When HfTe in #187 is calculated with DFT (PBEsol), the density of states within about 0.2 eV of the Fermi energy is 0.117 states/eV per atom.
When ZrHfS3Te in #156 is calculated with rVV10, the density of states within about 0.2 eV of the Fermi energy is 0.261 states/eV per atom.
When Pd5Sn in #12 is calculated with DFT (r2SCAN), the density of states within about 0.2 eV of the Fermi energy is 0.519 states/eV per atom.
When B2 FeSi (at 3 GPa) is calculated with DFT (r2SCAN), the density of states within about 0.2 eV of the Fermi energy is 0.322 states/eV per atom, the average band velocity magnitude at EF is 1.702 10⁵ m/s, the Hill-averaged shear modulus GH is 138.8 GPa, the Hill Young's modulus EH is 358.1 GPa, the single-crystal elastic constant C11 is 515.7 GPa and the single-crystal elastic constant C12 is 168.9 GPa. Measurements on FeSi (P213) at ambient pressure find a shear modulus of 116.5 GPa (ultrasonic interferometry with synchrotron X-rays) and a Young's modulus of 310 GPa.
We ran DFT (r2SCAN) on Pd2Cu in #139 and found that its density of states within about 0.2 eV of the Fermi energy is 1.082 states/eV per atom, its average band velocity magnitude at EF is 3.351 10⁵ m/s, its free-carrier plasma energy averaged over all directions is 6.317 eV, its intraband plasma energy for polarisation parallel to the basal plane is 6.554 eV, its free-carrier plasma energy in the c direction is 5.814 eV and its (ρλ)_avg over directions is 7.822 10⁻¹⁶ Ω m².
When LiAg2Si in Fm-3m is calculated with r2SCAN-L, the density of states within about 0.2 eV of the Fermi energy is 0.253 states/eV per atom and the average band velocity magnitude at EF is 10.44 10⁵ m/s.
When HfTaSe2Te2 in #10 is calculated with BEEF-vdW, the density of states within about 0.2 eV of the Fermi energy is 0.489 states/eV per atom.
When PtPdCu6 in #123 is calculated with WC, the density of states within about 0.2 eV of the Fermi energy is 0.424 states/eV per atom.
We ran DFT (PBEsol) on Ir2C in #58 and found that its density of states within about 0.2 eV of the Fermi energy is 0.488 states/eV per atom.
When Ga3NPSb in #156 (at 4 GPa) is calculated with TPSS, the density of states within about 0.2 eV of the Fermi energy is 0.186 states/eV per atom.
When Zn2LaSi2 in #123 (on the lattice of Mg2LaSi2) is calculated with hybrid DFT (HSE06), the density of states within about 0.2 eV of the Fermi energy is 0.258 states/eV per atom.
When W3Mo3Pt2 in P-4m2 is calculated with DFT (PBEsol), the density of states within about 0.2 eV of the Fermi energy is 0.796 states/eV per atom, the Hill-averaged shear modulus GH is 130.4 GPa, the Hill Young's modulus EH is 342.3 GPa, the single-crystal elastic constant C11 is 404.1 GPa, the single-crystal elastic constant C12 is 251.4 GPa and the single-crystal elastic constant C13 is 257.1 GPa.
When InAuAs2 in P2/m is calculated with BEEF-vdW, the density of states within about 0.2 eV of the Fermi energy is 0.412 states/eV per atom.
When K2TiRuO6 in #225 is calculated with PBEsol+SOC, the density of states within about 0.2 eV of the Fermi energy is 0.438 states/eV per atom.
When MoRu3Co2 in #187 is calculated with hybrid DFT (HSE06), the density of states within about 0.2 eV of the Fermi energy is 0.598 states/eV per atom, the spin polarization ratio near the Fermi energy is -23.78 % and the max. atomic spin moment ms is 2.373 μB.
We ran hybrid DFT (HSE06) on Al3Ni2 in Immm (remark: doubtful: it relaxed to a cell whose proportions differ from the given one's by over 8%) and found that its density of states within about 0.2 eV of the Fermi energy is 0.304 states/eV per atom.